{"compound": "trigonal SrLaAu2Ga2", "space_group": "P-3m1, no. 164", "method": "BLYP", "density of electronic states g(E) within roughly 0.2 eV on either side of the Fermi level [states/eV per atom]": 0.899}
{"compound": "rhombohedral In3Al2P2As3", "space_group": "R3m, no. 160", "system": "(0001) in-plane biaxial strain of +1%", "method": "PET-OMat-S+D3(BJ) (machine-learned potential)", "minimum optical phonon frequency ω_min at the Γ point (imaginary modes negative) [cm⁻¹]": 34.98}
{"compound": "CdMg4SSe4", "space_group": "I-4m2", "method": "HSEsol", "calculated lowest direct bandgap [eV]": 2.890}
{"compound": "Pd2AuAl3", "space_group": "P4/mmm", "method": "r2SCAN+rVV10", "density of electronic states g(E) within roughly 0.2 eV on either side of the Fermi level [states/eV per atom]": 0.246}
{"compound": "orthorhombic Cd2SnO4", "system": "(100) in-plane biaxial strain of +2.4%", "method": "r2SCAN+SOC", "average volume per atom [A^3/atom]": 13.0, "experiment": "unstrained Cd2SnO4 (Pbam): volume = 12.51 Å³/atom (diffraction)"}
{"compound": "tetragonal CaAg2TiS4", "space_group": "I-4, no. 82", "method": "MACE-MPA-0 (machine-learned potential)", "minimum optical phonon frequency ω_min at the Γ point (imaginary modes negative) [cm⁻¹]": 38.35}
{"compound": "YSc2InN4", "space_group": "Pmmm", "method": "GGA-PBEsol", "calculated E_gap [eV]": 0.59}
{"compound": "Hf3Pd", "space_group": "P4/mmm", "method": "GGA-PBEsol", "density of electronic states g(E) within roughly 0.2 eV on either side of the Fermi level [states/eV per atom]": 0.852, "mean Fermi velocity ⟨v_F⟩ [10⁵ m/s]": 3.338, "modulus of rigidity (Hill average) [GPa]": 53.83, "polycrystalline Young's modulus (Hill) [GPa]": 142.5, "elastic modulus C11 [GPa]": 215.7, "elastic modulus C12 [GPa]": 79.92}
{"compound": "tetragonal SnSiO4", "space_group": "I41/a, no. 88", "method": "HSE", "calculated E_gap [eV]": 3.97}
{"compound": "hexagonal Sc3Rh3Ge2Si", "space_group": "P-62m, no. 189", "method": "r²SCAN", "density ρ [g/cm3]": 7.082, "nearest-neighbor distance averaged over all atoms [Å]": 2.587, "lattice parameter a [Å]": 6.683, "c [Å]": 3.740, "average distance from the Rh site to its 12 nearest neighbors [Å]": 2.817}
{"compound": "BaSrSi", "space_group": "F-43m", "method": "HSE", "calculated E_gap [eV]": 0.59}
{"compound": "rhombohedral BaZnAsI", "space_group": "R-3m, no. 166", "method": "PET-OMat-S+D3(BJ) (machine-learned potential)", "modulus of rigidity (Hill average) [GPa]": 12.51, "polycrystalline Young's modulus (Hill) [GPa]": 31.90, "elastic modulus C11 [GPa]": 46.70, "elastic modulus C12 [GPa]": 13.93, "elastic modulus C13 [GPa]": 13.46, "elastic modulus C33 [GPa]": 38.09}